First-principles data

1. Ba₄ClF₇ in Pm: PET-MAD-S 1.6 (machine-learned potential) atomic volume 20.6 Å³ per atom
2. MgY₂Rh in P4/mmm: LAK atomic volume 24.7 Å³ per atom
3. CsYBiH in P3m1: PET-MAD-S 1.6 (machine-learned potential) atomic volume 38.3 Å³ per atom
4. In₂Al₂P₃As in Fmm2: DFT-r2SCAN atomic volume 23.6 Å³ per atom
5. SnPb5SiO8 in Imm2: DFT-PBEsol atomic volume 19.4 Å³ per atom
6. Nb₂RuAl₃ in R3̄m: DFT-r2SCAN atomic volume 15.5 Å³ per atom
7. AuCd-type MoPt, -1% uniaxial strain parallel to [001]: OFR2 atomic volume 14.9 Å³ per atom
8. K2InBr5 in C2: rMS-RPBEl atomic volume 47.3 Å³ per atom
9. WMoIrCo in Pmmm: DFT (LDA) atomic volume 13.5 Å³ per atom
10. lanthanum indate (LaInO₃) in Imma: DFT-HSE06 atomic volume 14.1 Å³ per atom; vs lab value: LaInO3 (Pnma): volume 13.97 Å³/atom (295 K, diffraction)
11. YIn in Cmcm: DFT-PBEsol atomic volume 26.6 Å³ per atom; vs lab value: YIn (Pm-3m): volume 27.65 Å³/atom (diffraction)
12. Li2BaGeSe2S2 in Fmm2: PET-OMAD-S (machine-learned potential) atomic volume 23.4 Å³ per atom
13. α-arsenic tritelluride, (001) in-plane biaxial strain of -2%: r2SCAN+D3(BJ) atomic volume 28.4 Å³ per atom; vs lab value: unstrained As2Te3 (C2/m): volume 28.47 Å³/atom (diffraction)
14. Ga4Se3S5 in P1: DFT (LDA) atomic volume 21.4 Å³ per atom
15. Hg₄STe₃ in P3m1: DFT (LDA) atomic volume 31.3 Å³ per atom
16. Hf₂TaTi₃N₆ in R32: DFT-PBEsol atomic volume 10.2 Å³ per atom
17. AgSn₄ in I4/mmm: vdW-DF3-opt1 atomic volume 25.0 Å³ per atom
18. In₂Al₄N₃As₃ in P3m1: vdW-DF2 atomic volume 19.5 Å³ per atom
19. Ir₅RhSi₄ in C2/m: DFT-r2SCAN atomic volume 14.0 Å³ per atom
20. KNaAg₂C₄N₄ in P2/m, at a pressure of 6 GPa: DFT-r2SCAN atomic volume 14.9 Å³ per atom
21. Ba₂Sn₃O₈ in C2/m, (001) in-plane biaxial strain of +1.5%: DFT-r2SCAN atomic volume 16.5 Å³ per atom
22. zircon scandium vanadate: DFT-r2SCAN atomic volume 11.8 Å³ per atom; vs lab value: volume 11.79 Å³/atom (296 K, diffraction)
23. LaYP₂ in P4/mmm: PET-OMAD-S (machine-learned potential) atomic volume 24.6 Å³ per atom
24. calcium fluoride (CaF₂) in P4₂/mnm: r2SCAN+D4 atomic volume 15.7 Å³ per atom; vs lab value: CaF2 (Fm-3m): volume 13.59 Å³/atom (298 K, diffraction)
25. NbW3Al4 in Pm: r2SCAN+rVV10 atomic volume 15.5 Å³ per atom
26. HfTi2S6 in R-3: r2SCAN+D3(BJ) atomic volume 20.2 Å³ per atom
27. InAl₂N₃ in I4̄m2, (001) in-plane biaxial strain of -0.5%: MACE-MPA-0 (machine-learned potential) atomic volume 12.1 Å³ per atom
28. V₂B₃ in Cmcm, (001) in-plane biaxial strain of -1%: MACE-MPA-0 (machine-learned potential) atomic volume 8.2 Å³ per atom; vs lab value: unstrained V2B3 (Cmcm): volume 8.41 Å³/atom (diffraction)
29. HfW in Fd3̄m: DFT-HSE06 atomic volume 18.2 Å³ per atom
30. Nb₃Mo₂ in Fmmm: PET-OMAD-S (machine-learned potential) atomic volume 16.5 Å³ per atom
31. Ga₂AlAsP₄ in Amm2: DFT-r2SCAN atomic volume 20.9 Å³ per atom
32. Li₂Pb in Cmcm: DFT-PBEsol atomic volume 19.9 Å³ per atom